compound & space group & case & functional & result & experiment \\
\hline
cubic AuF6La & #225 & - & SevenNet-l3i5 (machine-learned potential) & lowest q = 0 optical phonon frequency ν_opt (minus sign if imaginary) -391.9 cm-1 & - \\
cubic AlIrRhZn & #216 & ε_biax = -0.8% in the (110) plane & DFT-r2SCAN & lowest q = 0 optical phonon frequency ν_opt (minus sign if imaginary) 180.8 cm-1 & - \\
alpha-O2Pt & #164 & - & r2SCAN+D3(BJ) & lowest q = 0 optical phonon frequency ν_opt (minus sign if imaginary) 520.9 cm-1; κ_l,avg (300 K) 286.7 W/(m·K); κ_L (⊥ c, 300 K) 427.3 W/(m·K); lattice thermal conductivity parallel to c (300 K) 5.426 W/(m·K); average lattice thermal conductivity of the isotopically pure crystal at room temperature 307.6 W/(m·K) & - \\
L21 Ru2SnZr & - & - & DFT-PBEsol & lowest q = 0 optical phonon frequency ν_opt (minus sign if imaginary) 187.9 cm-1 & - \\
tetragonal CoGeMg & #129 & ε_biax = -0.75% in the (001) plane & DFT-HSE06 & lowest q = 0 optical phonon frequency ν_opt (minus sign if imaginary) 150.4 cm-1 & - \\
cubic Cs2H6Si & #225 & - & DFT-PBEsol & lowest q = 0 optical phonon frequency ν_opt (minus sign if imaginary) 69.89 cm-1; one-third of the trace of the high-frequency dielectric tensor 3.351; directionally averaged long-wavelength refractive index 1.831; birefringence (n_e − n_o) 0.000 & - \\
tetragonal Al2At3 & #141 & - & DFT (LDA) & lowest q = 0 optical phonon frequency ν_opt (minus sign if imaginary) -46.07 cm-1 & - \\
tetragonal Co2GaSc3 & #123 & - & PET-OMat-S (machine-learned potential) & lowest q = 0 optical phonon frequency ν_opt (minus sign if imaginary) 96.84 cm-1 & - \\
Li3Ga & Fm-3m & - & DFT (LDA) & lowest q = 0 optical phonon frequency ν_opt (minus sign if imaginary) 216.8 cm-1 & - \\
InGa4N5 & R3m & - & DFT-r2SCAN & lowest q = 0 optical phonon frequency ν_opt (minus sign if imaginary) 67.93 cm-1; κ_l,avg (300 K) 78.60 W/(m·K); κ_L (⊥ c, 300 K) 95.86 W/(m·K); average lattice thermal conductivity of the isotopically pure crystal at room temperature 90.70 W/(m·K) & InGa4N5 (alloy, P63mc): thermal conductivity 4.7 W/(m K) (film, doped, 125 nm, along c, 295 K, time-domain thermoreflectance) \\
trigonal Hf2Se8SnZr & #156 & - & r2SCAN+D3(BJ) & lowest q = 0 optical phonon frequency ν_opt (minus sign if imaginary) 14.95 cm-1 & - \\
triclinic F4O4P3Sb & #1 & in the SbAs3O4F4 lattice & rVV10 & lowest q = 0 optical phonon frequency ν_opt (minus sign if imaginary) 44.45 cm-1 & - \\
monoclinic P2Se & #11 & under biaxial strain of +1.5% in the (001) plane, other dimensions fixed & DFT (LDA) & lowest q = 0 optical phonon frequency ν_opt (minus sign if imaginary) 71.86 cm-1 & - \\
monoclinic CaOS3Y2 & #8 & - & SevenNet-0 (machine-learned potential) & lowest q = 0 optical phonon frequency ν_opt (minus sign if imaginary) 88.33 cm-1 & - \\
TaPtGa & F-43m & - & DFT-PBEsol & lowest q = 0 optical phonon frequency ν_opt (minus sign if imaginary) 174.8 cm-1; birefringence (n_e − n_o) 0.000 & - \\
tetragonal PPdSr & #109 & -1% [100] uniaxial strain & DFT-HSE06 & lowest q = 0 optical phonon frequency ν_opt (minus sign if imaginary) 93.77 cm-1 & - \\